Q: What does HSE06@PBE give for Sr2ZnN2 (No. 139)?
A: The calculated smallest direct gap is 1.748 eV.

Task: estimate the PBEsol result for TaNbC (P3m1).
Answer: density of states within about 0.2 eV of the Fermi level 0.305 states/eV per atom, mean Fermi velocity 3.448 10⁵ m/s, shear modulus (Hill average) 125.5 GPa, Young's modulus (Hill average) 323.2 GPa, elastic constant C11 463.8 GPa and elastic constant C12 159.0 GPa

Task: estimate the vdW-DF-C09 result for KLiTe (No. 129).
Answer: mean electron mass 0.24 electron masses

Q: What does MEAM (force field) give for omega-phase Ti?
A: The volume is 17.7 Å³ per atom.
When Ti (P63/mmc) is measured, the volume is 17.64 Å³/atom (diffraction).

Task: estimate the PBEsol result for cubic CsCdBr3 (remark: without LO-TO splitting).
Answer: top optical phonon 156 cm⁻¹

Task: estimate the PBEsol result for bcc Ta.
Answer: volume 17.6 Å³ per atom
In experiments on it, the volume is 18.01 Å³/atom (diffraction).

Task: estimate the MACE-MPA-0 (machine-learned potential) result for AlCu (No. 194).
Answer: volume 13.5 Å³ per atom
In experiments on AlCu (C2/m), the volume is 14.03 Å³/atom (diffraction).

Task: estimate the PBEsol result for TaRhRu2 (No. 123).
Answer: elastic Debye temperature 449.1 K

Q: What does PET-OMAD-S (machine-learned potential) give for ZrSiO4 (I41/amd)?
A: The elastic constant C44 is 101.4 GPa, the highest zone-centre vibration of the computed cell is 985.5 cm⁻¹, the Poisson's ratio (Hill average) is 0.297, the longitudinal speed of sound in a polycrystal is 8.603 km/s, the transverse speed of sound in a polycrystal is 4.622 km/s and the elastic Debye temperature is 692.9 K.
Measurements on it find a C44 of 113.1 GPa (single crystal, 295 K, adiabatic), a Poisson's ratio of 0.25 (zircon, 298 K), a longitudinal speed of sound of 8.935 km/s (zircon, single crystal, 298 K, Hill average from single-crystal elastic constants, ultrasonic pulse), a transverse speed of sound of 4.828 km/s (zircon, single crystal, 298 K, Hill average from single-crystal elastic constants, ultrasonic pulse) and a Debye temperature of 718 K (single crystal, from elastic constants, mean sound speed from measured single-crystal elastic constants).

Q: What does PBE give for MgAl (Fd-3m) (on the lattice of LiAl)?
A: The density of states within about 0.2 eV of the Fermi level is 0.407 states/eV per atom.

Task: estimate the MACE-MPA-0 (machine-learned potential) result for HfTaC2 (No. 123).
Answer: shear modulus (Hill average) 230.5 GPa, Young's modulus (Hill average) 560.5 GPa, elastic constant C11 633.8 GPa, elastic constant C12 214.1 GPa, elastic constant C13 145.6 GPa and elastic constant C33 679.3 GPa
As measured, HfTaC2 (alloy, Fm-3m) has a Young's modulus of 559.3 GPa.

Task: estimate the PBEsol result for B1 RbBr (P = 3 GPa).
Answer: bulk modulus 28 GPa
Experimentally, RbBr (Fm-3m) at ambient pressure has a bulk modulus of 16 GPa (4.2 K).

Q: What does SCAN give for ordered AlP0.5Sb0.5 (No. 115) (P = 4 GPa)?
A: The hole mass (harmonic mean over directions) is 0.262 m_e.

Q: What does LDA give for CsCl-type TiFe?
A: The volume is 12.0 Å³ per atom.
As measured, it has a volume of 13.18 Å³/atom (diffraction).

Task: estimate the LDA result for half-Heusler LiZnAs (No. 216) ((001) in-plane biaxial strain of -3%).
Answer: volume 15.7 Å³ per atom

Task: estimate the WC result for TaMoN (No. 156) (fixed HfMoN cell).
Answer: density of states within about 0.2 eV of the Fermi level 0.668 states/eV per atom and mean Fermi velocity 5.105 10⁵ m/s